{"compound": "monoclinic Na2AlNiO4 (sodium aluminum nickel oxide)", "space_group": "P2/m", "method": "r²SCAN", "remark": "not the ground state", "energy of formation [eV per atom]": -2.14}
{"compound": "Cd3SnSe3Te", "space_group": "Amm2", "method": "HSE", "remark": "doubtful: it includes the strain energy of another functional's geometry", "energy of formation [eV per atom]": -0.48}
{"compound": "hexagonal GaSeTeTl", "space_group": "P-6m2", "method": "BEEF-vdW", "energy of formation [eV per atom]": -0.23}
{"compound": "trigonal BaCa2MgO8Si2", "space_group": "P-3m1", "method": "GGA-PBEsol", "energy of formation [eV per atom]": -3.09}
{"compound": "cubic intermetallic Ir7Pb", "space_group": "Fm-3m", "method": "DFT-LDA", "remark": "doubtful: it includes the strain energy of another functional's geometry", "energy of formation [eV per atom]": 0.29}
{"compound": "CoPtAl2", "space_group": "P1", "method": "GGA-PBEsol", "energy of formation [eV per atom]": -0.72}
{"compound": "rhombohedral MnHfF6 (manganese hafnium fluoride)", "space_group": "R-3", "method": "DFT-LDA", "remark": "doubtful: it includes the strain energy of another functional's geometry", "energy of formation [eV per atom]": -3.36}
{"compound": "CdZn7Se8", "space_group": "P3m1", "method": "r²SCAN", "energy of formation [eV per atom]": -0.82}
{"compound": "hexagonal SrCl2 (strontium chloride)", "space_group": "P63/mmc", "method": "r2SCAN+D3(BJ)", "energy of formation [eV per atom]": -2.76, "observed": "SrCl2 (Fm-3m): formation enthalpy = -828.4 kJ/mol (298 K)"}
{"compound": "cubic Ti7InN2 (titanium indium nitride)", "space_group": "Fm-3m", "method": "MACE-MPA-0 (machine-learned potential)", "energy of formation [eV per atom]": -0.83}
{"compound": "Ca2Mo2NO5", "space_group": "P4/mmm", "method": "GGA-PBEsol", "energy of formation [eV per atom]": -2.20}
{"compound": "rhombohedral RbScTe2 (rubidium scandium telluride)", "space_group": "R-3m", "method": "PET-OMat-S (machine-learned potential)", "energy of formation [eV per atom]": -1.24}
{"compound": "orthorhombic Au2PRbSe4", "space_group": "I222", "method": "r²SCAN", "energy of formation [eV per atom]": -0.44}
{"compound": "hexagonal Br2CsI", "space_group": "P63/mmc", "method": "WC", "energy of formation [eV per atom]": -1.29}
{"compound": "rhombohedral MgTi2C (magnesium titanium carbide)", "space_group": "R-3m", "method": "vdW-DF-cx", "remark": "doubtful: it includes the strain energy of another functional's geometry", "energy of formation [eV per atom]": -0.55}
{"compound": "tetragonal GeMoN4Na2", "space_group": "I-4", "method": "r²SCAN", "energy of formation [eV per atom]": -0.45}
{"compound": "monoclinic NbS2SeSnTe", "space_group": "Cm", "method": "HSE", "remark": "doubtful: it includes the strain energy of another functional's geometry", "energy of formation [eV per atom]": -0.55}
{"compound": "SrAlBr6", "space_group": "Fm-3m", "method": "DFT-LDA", "energy of formation [eV per atom]": -1.43}
{"compound": "monoclinic Ta3NbC5 (tantalum niobium carbide)", "space_group": "Cm", "method": "MACE-MPA-0 (machine-learned potential)", "energy of formation [eV per atom]": -0.19}
{"compound": "tetragonal Rb2MgH4 (rubidium magnesium hydride)", "space_group": "I4/mmm", "method": "DFT-LDA", "remark": "doubtful: it includes the strain energy of another functional's geometry", "energy of formation [eV per atom]": -0.38}
{"compound": "Cr3Ni5", "space_group": "Cmmm", "method": "GGA-PBEsol", "remark": "doubtful", "energy of formation [eV per atom]": 0.03}
{"compound": "tetragonal AuSnSb (gold tin antimonide)", "space_group": "P4222", "method": "revTPSS", "remark": "doubtful: it includes the strain energy of another functional's geometry", "energy of formation [eV per atom]": -0.03}
{"compound": "CoPtNi2Ag4", "space_group": "I4mm", "method": "MS-B86bl", "remark": "doubtful: it includes the strain energy of another functional's geometry", "energy of formation [eV per atom]": 0.24}
{"compound": "hexagonal ordered Hf2Sc0.5Ga0.5N", "space_group": "P-6m2", "method": "GGA-PBEsol", "energy of formation [eV per atom]": -1.13}
{"compound": "monoclinic SrPb5Te6 (strontium lead telluride)", "space_group": "C2/m", "method": "PET-MAD-S 1.6 (machine-learned potential)", "energy of formation [eV per atom]": -0.78}
{"compound": "trigonal ordered HfSnS0.5Se3.5", "space_group": "P3m1", "method": "HSE", "remark": "doubtful: it includes the strain energy of another functional's geometry", "energy of formation [eV per atom]": -0.98}
{"compound": "orthorhombic intermetallic Ru4Co2MnNi", "space_group": "Amm2", "method": "N12", "remark": "doubtful: it includes the strain energy of another functional's geometry", "energy of formation [eV per atom]": 0.08}
{"compound": "paraelectric LiNbO3", "space_group": "R-3c", "method": "GGA-PBEsol", "energy of formation [eV per atom]": -2.60, "observed": "LiNbO3 (rhombohedral, R3c): formation enthalpy = -1342 kJ/mol (powder, 298 K, oxide melt solution calorimetry with thermochemical cycle)"}
{"compound": "monoclinic IrAgS4 (iridium silver sulfide)", "space_group": "P2/m", "method": "r²SCAN", "energy of formation [eV per atom]": -0.28}
{"compound": "orthorhombic ordered SnZnTe0.75Se1.25", "space_group": "Cmm2", "system": "Cmm2-type order, 58% pairs of dissimilar atoms", "method": "rev-vdW-DF2", "energy of formation [eV per atom]": -0.36}
{"compound": "monoclinic ordered K0.25Li0.75HSe", "space_group": "P2", "method": "DFT-LDA", "remark": "doubtful: it includes the strain energy of another functional's geometry", "energy of formation [eV per atom]": -0.63}
{"compound": "trigonal intermetallic Ir2Co5Ni3", "space_group": "P3m1", "method": "r²SCAN", "energy of formation [eV per atom]": 0.05}